First-principles data

crystal & symmetry & theory & volume [A^3/atom] & measured \\
\hline
CrV6Si & Amm2, #38 & r2SCAN & 13 & - \\
SnRb2Sb2Se6 & P-3, #147 & r2SCAN+rVV10 & 32 & - \\
NiNbSe5 & Cmcm, #63 & r2SCAN+rVV10 & 21 & - \\
Cu2Ni2La3Ge2Si2 & Immm, #71 & r2SCAN & 19 & - \\
BaCa2Ag6 & P6/mmm & r2SCAN & 25 & - \\
C21H21ClO3Sn & R3, #146 & r2SCAN+rVV10 & 10 & volume = 10.69 Å³/atom (293 K, diffraction) \\
AlPd4Sr4 & P42/n, #86 & r2SCAN & 27 & - \\
half-Heusler MnPtSn & F-43m & r2SCAN & 20 & volume = 20.47 Å³/atom (diffraction) \\